Computed values

AK13 run on Zn2MgS3 (space group I-4m2), V_Mg×, 30-atom cell finished: calculated largest gap near EF = 3.895 eV, calculated occupied-unoccupied gap = 0.000 eV
MS1 run on (0 1 0) Ag2TeS2Se surface (space group Cmc2_1), 12.6 Å film finished: E_vac − E_CBM = 4.07 eV
HISS+SOC run on delafossite copper gallium oxide (space group R-3m) finished: calculated bandgap = 3.38 eV; vs expt.: band gap = 2.55 eV (powder, optical absorption)
r2SCAN meta-GGA run on KBaSb (space group P63/mmc), (10-10) surface, 10.3 Å film finished: electron work function = 3.31 eV
HSE06 hybrid DFT run on ZrRhAg2 (space group I4/mmm), (100) surface, 5.7 Å film (remark: doubtful: it includes the strain energy of another functional's geometry) finished: surface energy γ = 1.80 J/m²
MACE-MPA-0 (machine-learned potential) run on HfGeO4 (space group P21212) (remark: without LO-TO splitting) finished: top zone-centre optical mode = 739 cm⁻¹
HSE06 hybrid DFT run on (10-10) Zn3PdY3Ge2 surface (space group P-62m), 17.8 Å film (remark: doubtful: it includes the strain energy of another functional's geometry) finished: surface energy γ = 1.42 J/m²
HSE06 hybrid DFT run on ZrCuGa (space group F-43m), (110) surface, 10.5 Å film finished: electron work function = 3.91 eV
HSE06 hybrid DFT run on Mg2Ge2PSb2As (space group C2) finished: theoretical density = 4.186 g/cm3, average nearest-neighbour interatomic distance = 2.493 Å, a-axis length = 12.97 Å, b lattice parameter = 6.205 Å, c-axis length = 6.024 Å, angle between the a and c axes of the conventional cell = 117.2 degrees
r2SCAN meta-GGA run on Al2Pd (space group Fm-3m), Ti_Al, 1 in 32 (remark: doubtful) finished: energy of substitution = 0.80 eV
DFT-LDA run on Mo2SSeTe2 (space group Pm), S_Mo× (next to 1 S, 1 Se and 4 Te), 36-atom cell finished: net magnetic moment of the simulation cell (spin only) = 0.000 μB, highest spin moment of any atom = 0.000 μB
GAM run on SnCrCuSe4 (space group Imma) finished: formation enthalpy = -0.23 eV per atom
r2SCAN meta-GGA run on HgZn5S3Te3 (space group P3m1), neutral Te interstitial, 36-atom cell finished: maximum host-atom displacement = 1.544 Å
optB88-vdW run on (1 0 0) SnCoHf2 surface (space group P2_1/m), 16.3 Å film finished: electron work function = 4.12 eV
HSE06 hybrid DFT run on Be12Pd (space group I4/mmm), Cd substituting for Pd, 1 in 4 finished: density of states within about 0.4 eV of the Fermi energy = 0.164 states/eV per atom
HSE06 hybrid DFT run on PaO2 (space group Fm-3m), (110) surface, 7.6 Å film (remark: doubtful: it includes the strain energy of another functional's geometry) finished: surface energy γ = 1.35 J/m²
r2SCAN meta-GGA run on Cr5CsS8 (space group C2/m) (remark: not the ground state) finished: a-axis length = 18.09 Å, b lattice parameter = 3.515 Å, c-axis length = 8.860 Å; vs expt.: a = 17.915, b = 3.464, c = 8.732 Å (diffraction, on the paper's own axes)
DD-RSH-CAM run on TlBC4N4 (space group C2/c), Si substituting for C, 1 in 16 finished: calculated largest gap near EF = 4.812 eV, calculated occupied-unoccupied gap = 4.812 eV
r2SCAN meta-GGA run on Fe4VSc (space group F-43m) (remark: doubtful) finished: a-axis length = 6.911 Å
SG4 run on GaCuMg4 (space group C2/c) (remark: doubtful: it includes the strain energy of another functional's geometry) finished: formation enthalpy = -0.08 eV per atom
MACE-MPA-0 (machine-learned potential) run on ZnAg5CuNi (space group Pmmm) finished: K0 = 94 GPa
DFT (PBEsol) run on (1 0 0) CuFrF3 surface (space group I4/mcm), 6.6 Å film (remark: doubtful) finished: electron work function = 5.73 eV
DFT (PBEsol) run on (0 0 1) Sr3Si2As4 surface (space group C2/c), 12.4 Å film finished: E_vac − E_CBM = 3.31 eV
DD-RSH-CAM run on In2ZnSiO6 (space group R-3), Fe_Si, 1 in 4 (remark: doubtful) finished: calculated largest gap near EF = 4.066 eV